{"compound": "TaNiSi", "space_group": "F-43m", "method": "PET-OMat-S (machine-learned potential)", "G_VRH [GPa]": 65.11, "Young's modulus (Voigt–Reuss–Hill average) [GPa]": 175.9, "C11 [GPa]": 278.0, "C12 [GPa]": 155.8, "C44 [GPa]": 67.91}
{"compound": "Zn2SO", "space_group": "P4/mmm", "method": "MACE-MPA-0 (machine-learned potential)", "G_VRH [GPa]": 49.75, "Young's modulus (Voigt–Reuss–Hill average) [GPa]": 127.3, "C11 [GPa]": 182.6, "C12 [GPa]": 49.72, "C13 [GPa]": 56.80, "C33 [GPa]": 173.4}
{"compound": "zinc-blende BP", "space_group": "F-43m", "observed": "shear modulus = 136 GPa, Young's modulus = 324 GPa, C11 = 354 GPa (single crystal, picosecond interferometry at room temperature), C12 = 100 GPa (zincblende, 298 K, Brillouin scattering), C44 = 160 GPa (293 K)", "method": "GFN1-xTB (tight binding)", "G_VRH [GPa]": 135.0, "Young's modulus (Voigt–Reuss–Hill average) [GPa]": 317.3, "C11 [GPa]": 304.5, "C12 [GPa]": 92.03, "C44 [GPa]": 158.4}
{"compound": "TaTi3Si4", "space_group": "Pmmm", "method": "PET-OMAD-S (machine-learned potential)", "G_VRH [GPa]": 49.58, "Young's modulus (Voigt–Reuss–Hill average) [GPa]": 133.2, "ν_VRH": 0.343}
{"compound": "zinc-blende SiGe", "method": "DFT-LDA", "G_VRH [GPa]": 62.35, "Young's modulus (Voigt–Reuss–Hill average) [GPa]": 150.6, "C11 [GPa]": 148.5, "C12 [GPa]": 54.39, "C44 [GPa]": 75.26, "ν_VRH": 0.207}
{"compound": "CdPSe3", "space_group": "R-3", "method": "r²SCAN+D3(BJ)", "G_VRH [GPa]": 16.34, "Young's modulus (Voigt–Reuss–Hill average) [GPa]": 41.04, "C11 [GPa]": 86.06, "C12 [GPa]": 30.53, "C13 [GPa]": 8.90, "C33 [GPa]": 28.64}
{"compound": "MgZnSi2O6", "space_group": "R3", "method": "rigid-ion Morse (force field)", "G_VRH [GPa]": 78.36, "Young's modulus (Voigt–Reuss–Hill average) [GPa]": 207.2, "C11 [GPa]": 369.2, "C12 [GPa]": 159.9, "C13 [GPa]": 82.17, "C33 [GPa]": 364.0}
{"compound": "Fe2CoNi", "space_group": "P4/mmm", "method": "EAM (force field)", "G_VRH [GPa]": 45.84, "Young's modulus (Voigt–Reuss–Hill average) [GPa]": 124.1, "C11 [GPa]": 154.7, "C12 [GPa]": 136.0, "C13 [GPa]": 129.5, "C33 [GPa]": 168.5}
{"compound": "Ga2Al2SiO8", "space_group": "C2/m", "method": "MACE-MPA-0+D3(BJ) (machine-learned potential)", "G_VRH [GPa]": 89.51, "Young's modulus (Voigt–Reuss–Hill average) [GPa]": 230.6, "ν_VRH": 0.288, "longitudinal wave velocity of the polycrystalline aggregate [km/s]": 8.314, "aggregate shear-wave velocity VS [km/s]": 4.537, "Debye temperature derived from elastic moduli [K]": 693.2}
{"compound": "Ge7C", "space_group": "P3m1", "method": "PET-OMat-S (machine-learned potential)", "G_VRH [GPa]": 43.85, "Young's modulus (Voigt–Reuss–Hill average) [GPa]": 107.8, "C11 [GPa]": 121.4, "C12 [GPa]": 45.47, "C13 [GPa]": 24.09, "C33 [GPa]": 167.0}
{"compound": "AlIn3As4", "space_group": "P-43m", "method": "DFT (PBEsol)", "G_VRH [GPa]": 29.31, "Young's modulus (Voigt–Reuss–Hill average) [GPa]": 75.58, "mixing enthalpy with respect to F-43m InAs and F-43m AlAs [meV atom⁻¹]": 8.241, "ν_VRH": 0.289, "theoretical Vickers hardness (Hv, empirical model) [GPa]": 4.426, "longitudinal wave velocity of the polycrystalline aggregate [km/s]": 4.358}
{"compound": "ScInN2", "space_group": "Pmm2", "method": "DFT (PBEsol)", "G_VRH [GPa]": 115.8, "Young's modulus (Voigt–Reuss–Hill average) [GPa]": 289.7, "ν_VRH": 0.251, "longitudinal wave velocity of the polycrystalline aggregate [km/s]": 7.296, "aggregate shear-wave velocity VS [km/s]": 4.205, "Debye temperature derived from elastic moduli [K]": 608.7}
{"compound": "Pb2Si3Ge", "space_group": "P-6m2", "method": "PET-OMat-S (machine-learned potential)", "G_VRH [GPa]": 20.64, "Young's modulus (Voigt–Reuss–Hill average) [GPa]": 54.07, "C11 [GPa]": 84.60, "C12 [GPa]": 33.61, "C13 [GPa]": 24.96, "C33 [GPa]": 91.18}
{"compound": "Pt12PdAu2", "space_group": "C2/m", "method": "SevenNet-l3i5 (machine-learned potential)", "G_VRH [GPa]": 51.51, "Young's modulus (Voigt–Reuss–Hill average) [GPa]": 143.7, "max. Γ phonon freq. (computed cell) [cm⁻¹]": 168.1, "mixing enthalpy with respect to R-3m Pt4Pd and R-3m Pt4Au [meV atom⁻¹]": -8.439}
{"compound": "CoCuAl", "space_group": "I4mm", "method": "MACE-MPA-0 (machine-learned potential)", "G_VRH [GPa]": 64.18, "Young's modulus (Voigt–Reuss–Hill average) [GPa]": 168.7, "C11 [GPa]": 188.3, "C12 [GPa]": 135.7, "C13 [GPa]": 131.5, "C33 [GPa]": 184.8}
{"compound": "MgCdIn4O8", "space_group": "F-43m", "method": "DFT (PBEsol)", "G_VRH [GPa]": 51.07, "Young's modulus (Voigt–Reuss–Hill average) [GPa]": 136.7, "C11 [GPa]": 189.1, "C12 [GPa]": 116.8}
{"compound": "ScNbInC", "space_group": "P63mc", "method": "SevenNet-0 (machine-learned potential)", "G_VRH [GPa]": 39.37, "Young's modulus (Voigt–Reuss–Hill average) [GPa]": 106.6, "C11 [GPa]": 179.3, "C12 [GPa]": 94.63, "C13 [GPa]": 91.00, "C33 [GPa]": 180.8}
{"compound": "Co3Ni", "space_group": "P4/mmm", "method": "MEAM (force field)", "G_VRH [GPa]": 87.86, "Young's modulus (Voigt–Reuss–Hill average) [GPa]": 229.8, "C11 [GPa]": 331.8, "C12 [GPa]": 107.4, "C13 [GPa]": 157.6, "C33 [GPa]": 283.6}
{"compound": "HfZrGe2O8", "space_group": "I-4", "method": "DFT (PBE)", "G_VRH [GPa]": 86.88, "Young's modulus (Voigt–Reuss–Hill average) [GPa]": 228.6, "C11 [GPa]": 388.8, "C12 [GPa]": 162.1, "C13 [GPa]": 125.0, "C33 [GPa]": 286.5}
{"compound": "YLuSc2O6", "space_group": "R3", "method": "MACE-MPA-0 (machine-learned potential)", "G_VRH [GPa]": 75.88, "Young's modulus (Voigt–Reuss–Hill average) [GPa]": 195.9, "C11 [GPa]": 286.0, "C12 [GPa]": 136.4, "C13 [GPa]": 93.34, "C33 [GPa]": 215.6}
{"compound": "NbTi3C4", "space_group": "R-3m", "observed": "Ti0.75Nb0.25C (alloy, Fm-3m): Young's modulus = 497 GPa (nanoindentation)", "method": "PET-MAD-S 1.6 (machine-learned potential)", "G_VRH [GPa]": 176.8, "Young's modulus (Voigt–Reuss–Hill average) [GPa]": 428.3, "C11 [GPa]": 481.1, "C12 [GPa]": 126.2, "C13 [GPa]": 140.4, "C33 [GPa]": 447.8}
{"compound": "SnGeS2Se2", "space_group": "Pm", "method": "PBE+D3(BJ)", "G_VRH [GPa]": 22.02, "Young's modulus (Voigt–Reuss–Hill average) [GPa]": 55.25, "ν_VRH": 0.255}
{"compound": "MnFePtNi9", "space_group": "Amm2", "method": "SevenNet-0 (machine-learned potential)", "G_VRH [GPa]": 58.55, "Young's modulus (Voigt–Reuss–Hill average) [GPa]": 159.7, "max. Γ phonon freq. (computed cell) [cm⁻¹]": 269.6, "mixing enthalpy with respect to Cmmm Mn2PtNi9 and Cmmm Fe2PtNi9 [meV atom⁻¹]": 8.134, "ν_VRH": 0.364, "longitudinal wave velocity of the polycrystalline aggregate [km/s]": 5.200}
{"compound": "In6As5P", "space_group": "Cm", "method": "PET-OMat-S (machine-learned potential)", "G_VRH [GPa]": 26.98, "Young's modulus (Voigt–Reuss–Hill average) [GPa]": 68.43, "ν_VRH": 0.268, "theoretical Vickers hardness (Hv, empirical model) [GPa]": 4.074, "longitudinal wave velocity of the polycrystalline aggregate [km/s]": 4.046, "aggregate shear-wave velocity VS [km/s]": 2.277}